Gd2Co7 (R-3m): calculated and measured properties

Volume
- calculated, r2SCAN meta-GGA: 14.53 Å³/atom
- measured: 14.70 Å³/atom (diffraction)